DFT results

Ti2Hg (space group I4/mmm)
functional: PET-OMAD-S (machine-learned potential)
atomic volume: 17.6 Å³ per atom

CsPSSe2 (space group No. 71)
functional: r²SCAN
formation enthalpy: -0.74 eV/atom

HfPtS4 (space group P-3m1), -1% biaxial strain in the (0001) plane
functional: r2SCAN+D3(BJ)
calculated Eg^dir: 1.623 eV

HgZn4Te5 (space group R3m), -1.5% uniaxial strain along [1-100]
functional: HSE06
a-axis lattice constant: 4.359 Å
lattice constant c: 54.20 Å
ρ: 6.082 g/cm3
average nearest-neighbor distance: 2.673 Å
shortest Te–neighbor distance in the first coordination shell: 2.654 Å
distance from tellurium to the furthest atom in its first coordination sphere: 2.803 Å

Ga3AgBa (space group No. 107), +1.6% biaxial strain in the (001) plane
functional: optB88-vdW
remark: doubtful
energy difference ΔE with respect to the unstrained lattice: 2.454 meV atom⁻¹

GaZr2 (space group No. 194)
functional: MACE-MPA-0 (machine-learned potential)
formation enthalpy: -0.44 eV/atom
experiment: GaZr2 (I4/mcm): formation enthalpy = -160.2 kJ/mol (powder, high-temperature direct synthesis calorimetry)

Pt2Pd3 (space group I4/mmm), +1.5% biaxial strain in the (110) plane
functional: SevenNet-l3i5 (machine-learned potential)
atomic volume: 15.6 Å³ per atom

Cd3S2Se (space group Immm)
functional: PET-OMAD-S (machine-learned potential)
atomic volume: 20.6 Å³ per atom

MgAg4Sn (space group F-43m)
functional: rSCAN
DOS within ~0.2 eV of EF: 0.165 states/eV per atom

GaIn4As5 (space group Cm)
functional: HISS
calculated band gap: 0.90 eV
experiment: In0.8Ga0.2As (alloy, zinc blende, F-43m): band gap = 0.56 eV (film, 77 K, photoluminescence)

Zn2Cl3Br (space group Pmm2)
functional: rVV10
incompressibility: 22 GPa

Pt3LaP (space group No. 99)
functional: PBEsol
remark: without LO-TO splitting
highest phonon wavenumber at q = 0 (without LO–TO splitting): 405 cm⁻¹

PtScLiSi (space group No. 216), -2% biaxial strain in the (001) plane
functional: WC
energy difference ΔE with respect to the unstrained lattice: 6.458 meV atom⁻¹
average in-plane stress (tensile positive): -3.497 GPa

Sn3NiCu5Sb3 (space group No. 146)
functional: PBEsol
incompressibility: 97 GPa

Al4GaN2P3 (space group No. 119)
functional: LDA
formation enthalpy: -0.76 eV/atom

BiAg3S4 (space group No. 121)
functional: PBEsol
incompressibility: 63 GPa